## CsKSnCl6 (space group P4/nmm, No. 129)
MACE-MPA-0 (machine-learned potential) results
highest zone-center phonon frequency of the computed cell: 296.4 cm⁻¹
relative energy vs. F-43m ordering: -3.532 meV atom⁻¹

## ordered Sn0.5Ge0.5C7 (space group P-4m2, No. 115), +0.5% (001) biaxial strain
PBE results
energy difference ΔE with respect to the unstrained lattice: 0.776 meV atom⁻¹
half-trace of the in-plane stress tensor (compression negative): 3.227 GPa

## ZrWSiN (space group R3m)
r2SCAN+SOC results
DOS within ~0.2 eV of EF: 0.569 states/eV per atom
mean Fermi speed: 3.636 10⁵ m/s

## YTaBr7Cl (space group P1, No. 1), -1.2% (100) biaxial strain
PBE+D3(BJ) results
remark: doubtful
harmonic average of the effective mass of holes over crystal directions: 2.068 m0

## InAg3O2 (space group Cmce, No. 64)
PBEsol results
heat of formation: -0.19 eV/atom

## ordered Ga1.5Al0.5O3 (space group Cm, No. 8), +0.75% [001] uniaxial strain
PBE results
lattice constant a: 12.33 angstrom
unit cell dimension b: 3.057 angstrom
c lattice constant: 5.869 angstrom
density: 5.132 g cm⁻³
mean NN distance: 1.855 angstrom
minimum distance from Ga to its nearest neighbors: 1.844 angstrom

## SnO (space group Pmn21), -2% uniaxial strain along [001]
PBE+D3(BJ) results
lattice constant a: 3.357 angstrom
unit cell dimension b: 5.751 angstrom
density: 6.044 g cm⁻³
mean NN distance: 2.151 angstrom
minimum distance from O to its nearest neighbors: 2.151 angstrom
longest O–neighbour distance in the first coordination sphere: 2.167 angstrom
experiment: unstrained SnO (tP4, P4/nmm): density = 6.45 g/cm³

## ZnSnPAs (space group Pmm2, No. 25)
PBE results
remark: without LO-TO splitting
ω_max(Γ): 300 cm⁻¹

## SnGe2Te3 (space group I4/mmm), at 6 GPa
PET-OMat-S (machine-learned potential) results
atomic volume: 26.0 Å³ per atom

## tetragonal platinous sulfide
PBE0@PBE results
calculated direct band gap: 2.415 eV
experiment: optical gap = 0.8 eV (300 K, direct)

## TiNbMo2 (space group C2/m, No. 12), [001]–[010] shear strain: +1.5%
PET-OMat-S (machine-learned potential) results
softest optical mode frequency at q = 0 (negative if unstable): 151.2 cm⁻¹

## CdZnSeTe (space group R3m, No. 160)
PBEsol results
softest optical mode frequency at q = 0 (negative if unstable): 38.10 cm⁻¹

## molybdenum monoarsenide (space group P63/mmc, No. 194)
LDA results
atomic volume: 15.5 Å³ per atom

## ordered TiSe0.5S0.5 (space group Imm2, No. 44), (100) biaxial strain, ε∥ = +1.5%, ε⊥ = 0
PBE results
mean NN distance: 2.551 angstrom
minimum distance from Ti to its nearest neighbors: 2.544 angstrom
longest Ti–neighbour distance in the first coordination sphere: 2.600 angstrom

## Sr4Sc2Ni2O9 (space group Fmmm, No. 69)
PBE+U results
total magnetic moment per atom: 0.00 μB/atom

## ordered Cd0.5Hg0.5Te (space group P3m1, No. 156)
HSE06 results
calculated energy gap: 0.36 eV

## Ca12GdAl14 (space group C2/m, No. 12)
PBE+U results
max. atomic spin moment ms: 7.070 μB

## RuCd2Al (space group Pm, No. 6)
MACE-MPA-0 (machine-learned potential) results
bulk modulus: 56 GPa

## B3 titanium(IV) carbide
optB88-vdW results
effective mass of electrons: 0.65 m0

## PdNi6 (space group Immm, No. 71)
PBEsol results
total magnetic moment per atom: 0.59 μB/atom

## cubic BaZrO3 (space group Pm-3m), +1.5% biaxial strain in the (001) plane, other dimensions held
LDA results
static k value: 75.6
experiment: unstrained BaZrO3 (perovskite, Pm-3m): static permittivity = 43 (298 K)

## SrNi2As2 (space group I4/mmm)
PBEsol results
atomic volume: 17.5 Å³ per atom

## Ca2Mn3O8 (space group C2/m, No. 12)
PBE+U results
lattice constant a: 11.09 angstrom
unit cell dimension b: 5.938 angstrom
c lattice constant: 5.025 angstrom
conventional unit-cell parameter β: 109.7 deg
experiment: a = 11.008, b = 5.84, c = 4.937 Å (4 K, neutron powder diffraction, on the paper's own axes)

## lanthanum gallium oxide (space group Imma, No. 74)
PBEsol results
heat of formation: -2.81 eV/atom

## ordered Al0.5In1.5O3 (space group Cm, No. 8)
PBE results
remark: doubtful: it includes the strain energy of another functional's geometry
heat of formation: -1.76 eV/atom

## Ta3VSe10 (space group Amm2)
PET-MAD-S 1.6 (machine-learned potential) results
remark: without LO-TO splitting
ω_max(Γ): 345 cm⁻¹

## rutile HfO2 (space group P42/mnm), started as rutile
PET-OMAD-S (machine-learned potential) results
structural energy difference relative to the Pa-3 form: -94.61 meV atom⁻¹

## delta-molybdenum mononitride (space group P63mc, No. 186), +2.4% (0001) biaxial strain
PBE results
atomic volume: 10.5 Å³ per atom
experiment: unstrained MoN (P63mc): volume = 10.01 Å³/atom (diffraction)

## ilmenite-type NaNbO3 (space group R-3)
PBE results
remark: doubtful
effective mass of electrons: 2.21 m0

## Ga4TeSe2S (space group Cm), -1.2% biaxial strain in the (001) plane
PBEsol results
harmonic average of the effective mass of holes over crystal directions: 0.272 m0

## ordered Ge0.8Si0.2 (space group Imma, No. 74), -2% (010) biaxial strain
SevenNet-l3i5 (machine-learned potential) results
energy difference ΔE with respect to the unstrained lattice: 7.253 meV atom⁻¹
half-trace of the in-plane stress tensor (compression negative): -2.553 GPa

## ordered Hf0.25Zr0.75O2 (space group Cmmm, No. 65), at 6 gigapascals
PBEsol results
remark: doubtful
harmonic average of the effective mass of holes over crystal directions: 0.700 m0